First-principles data

| Crystal | Symmetry | System | Method | Remark | Result | measured |
|---|---|---|---|---|---|---|
| C9H10As2 | P21, no. 4 | - | optB88-vdW | doubtful: it includes the strain energy of another functional's geometry | formation energy 0.15 eV per atom | - |
| Hf4MoS8Te2 | P3m1, no. 156 | - | r2SCAN+rVV10 | - | bulk modulus 36 GPa | - |
| TlCuTiS3 | P21/m, no. 11 | - | DFT-HSE06 | - | formation energy -0.95 eV per atom | - |
| Ba2Ca2Zn2AsPBi2 | Cm, no. 8 | pressure: 4.5 GPa | DFT-HSE06 | - | lattice constant a 17.79 Å; lattice constant b 4.382 Å; lattice constant c 6.941 Å; density 6.197 g/cm³; mean distance to the nearest neighbour 2.813 Å; shortest distance from Bi to its first shell of neighbours 2.719 Å | - |
| Ti3Co4 | I4/mmm, no. 139 | - | EAM (force field) | - | elastic constant C44 90.86 GPa; Poisson's ratio (Hill average) 0.361; longitudinal speed of sound in a polycrystal 5.462 km/s; transverse speed of sound in a polycrystal 2.547 km/s; elastic Debye temperature 356.8 K | - |
| Li2MnCl4 | I-42m, no. 121 | +1.6% equibiaxial strain in (001) | WC | - | magnetic moment 0.71 μB per atom | - |
| La2Cu2O5 | Pbam, no. 55 | -0.8% equibiaxial strain in (100) | PET-MAD-S 1.6 (machine-learned potential) | - | energy relative to the unstrained cell 1.160 meV/atom; mean in-plane stress, positive in tension -1.851 GPa | - |
| RaAs2O6 | P-31m, no. 162 | - | LAK | - | electron effective mass 0.38 electron masses | - |
| Co4Zn3Sn | I4/mmm | - | SCAN+rVV10 | - | formation energy 0.09 eV per atom | - |
| Gd2Cu2AlGa5 | Amm2, no. 38 | - | PET-OMat-S (machine-learned potential) | - | lowest optical phonon at the zone centre (negative if imaginary) 63.42 cm⁻¹ | - |
| Na2ThSb2 | P-3m1 | +2.25% shear strain between [1-100] and [11-20] | DFT-PBEsol | doubtful | electron effective mass 0.50 electron masses | - |
| CaS | P63/mmc | - | DFT-HSE06 | - | density 2.119 g/cm³; mean distance to the nearest neighbour 2.777 Å; lattice constant a 4.809 Å; lattice constant c 5.645 Å; mean distance from the Ca site to its 4 nearest neighbours 2.788 Å | CaS (oldhamite, Fm-3m): density 2.58 g/cm³ (298 K) |
| TiMnPdCd | Pmmm | - | optB88-vdW | doubtful | density of states within about 0.2 eV of the Fermi level 0.811 states/eV per atom; mean Fermi velocity 2.476 10⁵ m/s; spin polarisation near the Fermi level -64.15 %; largest spin moment on one atom 2.261 μB | - |
| VW2 | P21/m, no. 11 | - | DFT-r2SCAN | - | formation energy -0.07 eV per atom | - |
| Sc6AsN5 | P31m, no. 157 | - | LAK | - | volume 16.4 Å³ per atom | - |
| Pt3Sn | Fm-3m, no. 225 | - | DFT-PBEsol | - | formation energy -0.24 eV per atom | Pt3Sn (Pm-3m): formation enthalpy -200.8 kJ/mol (298 K, direct calorimetry) |
| M-fergusonite LuNbO4 | - | lattice fixed to that of DyNbO4 | HISS | - | computed smallest direct gap 6.220 eV; hole mass (harmonic mean over directions) 1.649 m_e | - |
| Fe5Co6In | Immm | -1.6% biaxial strain in the (001) plane | HISS | - | magnetic moment 2.09 μB per atom | - |
| Co4Ni5 | I4/mmm, no. 139 | - | SevenNet-0 (machine-learned potential) | without LO-TO splitting | highest zone-center phonon 289 cm⁻¹ | - |
| Rb2TiBrCl5 | I4mm, no. 107 | uniaxial strain ε = +0.75% along [110] | DFT-HSE06 | - | lattice constant a 7.255 Å; lattice constant c 10.24 Å; density 2.933 g/cm³; mean distance to the nearest neighbour 2.642 Å; shortest distance from Ti to its first shell of neighbours 2.331 Å; longest distance from Ti to its first shell of neighbours 2.531 Å | - |
| FeCo2Pd | P4/mmm, no. 123 | - | MACE-MPA-0 (machine-learned potential) | - | formation energy 0.04 eV per atom | - |
| Cu2HgSiS2TeSe | P1, no. 1 | -1.5% equibiaxial strain in (001) | PET-OMAD-S (machine-learned potential) | - | energy relative to the unstrained cell 2.127 meV/atom; mean in-plane stress, positive in tension -1.062 GPa | - |
| SrMnIn3 | Pm-3m | +2% uniaxial strain along [001], other dimensions held | DFT-PBEsol | - | magnetic moment 0.00 μB per atom | - |
| C6H18AlCl3N2 | Pnma, no. 62 | uniaxial strain ε = -1% along [100] | B1WC | - | computed band gap 7.31 eV | - |
| Ac2CrAlO6 | P4/mmm, no. 123 | - | r2SCAN+SOC | not the ground state | largest spin moment on one atom 2.752 μB; largest orbital moment on one atom, in size 0.021 μB | - |
| MgZnBi4Se8 | R3m, no. 160 | - | r2SCAN+D3(BJ) | doubtful: it includes the strain energy of another functional's geometry | formation energy -0.52 eV per atom | - |
| CdHg2Zn3Se6 | Pmm2, no. 25 | - | DFT-HSE06 | - | lattice constant a 4.176 Å; lattice constant b 4.178 Å; lattice constant c 17.95 Å; density 6.276 g/cm³; mean distance to the nearest neighbour 2.541 Å | - |
| palmierite-type Ba3Nb2O8 | - | -0.5% equibiaxial strain in (0001) | revTPSS | doubtful | hole mass (harmonic mean over directions) 4.164 m_e | - |
| Sc6RuSe2 | P-62m | at 6 GPa | DFT-PBEsol | - | volume 18.1 Å³ per atom | - |
| TiGeO4 | I-4, no. 82 | lattice fixed to that of SiGeO4 | DFT-HSE06 | - | computed smallest direct gap 6.341 eV; shear modulus (Hill average) 6.96 GPa; Young's modulus (Hill average) 19.12 GPa; elastic constant C11 44.17 GPa; elastic constant C12 5.93 GPa; elastic constant C13 23.41 GPa | - |
| InTa3Bi5 | P6/mmm, no. 191 | - | DFT-r2SCAN | - | volume 29.3 Å³ per atom | - |
| Fe2Ru9Cu | P4/mmm, no. 123 | +0.75% equibiaxial strain in (001) | MACE-MPA-0 (machine-learned potential) | - | volume 13.4 Å³ per atom | - |